## CuPN$_{2}$ [I$\bar{4}$2d], fluorine dopant on a nitrogen site (FN), 1 of 16 replaced
r²SCAN+D3(BJ)+SOC results
computed maximum bandgap in the neighbourhood of the Fermi energy: 1.695 eV
computed electronic gap between occupied and empty levels: 1.695 eV

## Mg$_{3}$Al$_{2}$GeO$_{8}$ [Cm], neutral vacant oxygen site (VO) (site 6 of 8), cell size N$_{atoms}$ = 28
DFT-PBEsol results
computed maximum bandgap in the neighbourhood of the Fermi energy: 1.755 eV
computed electronic gap between occupied and empty levels: 0.550 eV

## In$_{6}$P$_{3}$AsSb$_{2}$ [Pm]
DFT-HSE06 results
computed maximum bandgap in the neighbourhood of the Fermi energy: 0.341 eV
computed electronic gap between occupied and empty levels: 0.341 eV

## Sc$_{2}$I$_{3}$ [C2/m], titanium dopant on a scandium site (TiSc) (4-fold site), 8.33% Ti substitution
HSE06+D3(BJ) results
remark: doubtful: the k-mesh, or the interpolation on it, may be too coarse
computed maximum bandgap in the neighbourhood of the Fermi energy: 1.036 eV
computed electronic gap between occupied and empty levels: 1.036 eV

## Ba$_{2}$HgS$_{3}$ [Pnma], oxygen dopant on a sulfur site (OS) (site 1 of 3), 1 of 24 replaced
RS-DDH results
computed maximum bandgap in the neighbourhood of the Fermi energy: 2.431 eV
computed electronic gap between occupied and empty levels: 2.431 eV

## In$_{5}$Al$_{2}$As$_{7}$ [P1]
DFT-HSE06 results
computed maximum bandgap in the neighbourhood of the Fermi energy: 1.004 eV
computed electronic gap between occupied and empty levels: 1.004 eV

## Sr2SnO4 [P42/ncm], Ca substituting for Sr, 1 in 8
rMS-RPBEl results
computed maximum bandgap in the neighbourhood of the Fermi energy: 3.383 eV
computed electronic gap between occupied and empty levels: 3.383 eV
expt.: undoped Sr2SnO4 (Cmce): optical gap 4.6 eV (roughly, at an unstated temperature, by optical absorption)

## MgCdZnO3 [P2/m], Ga substituting for Zn (site 2 of 2), 25% Ga
DFT-HSE06 results
computed maximum bandgap in the neighbourhood of the Fermi energy: 1.626 eV
computed electronic gap between occupied and empty levels: 0.000 eV

## C40 CrSi2 [P6222], Pb substituting for Si, 1 in 18
DFT-HSE06 results
computed maximum bandgap in the neighbourhood of the Fermi energy: 1.226 eV
computed electronic gap between occupied and empty levels: 1.226 eV
expt.: undoped CrSi2 (P6222): band gap 0.3 eV (approximate value)

## chalcopyrite ZnGeAs$_{2}$
RS-DDH results
computed maximum bandgap in the neighbourhood of the Fermi energy: 0.707 eV
computed electronic gap between occupied and empty levels: 0.707 eV
expt.: band gap 1.15 eV (chalcopyrite, at Γ)

## In4GaAlN6 [P3], neutral O interstitial, 36-atom cell
DFT-HSE06 results
computed maximum bandgap in the neighbourhood of the Fermi energy: 1.642 eV
computed electronic gap between occupied and empty levels: 1.642 eV

## MgAs$_{2}$ [I4$_{1}$22], lithium dopant on a magnesium site (LiMg), 1 of 16 replaced
DFT-HSE06 results
computed maximum bandgap in the neighbourhood of the Fermi energy: 1.426 eV
computed electronic gap between occupied and empty levels: 0.000 eV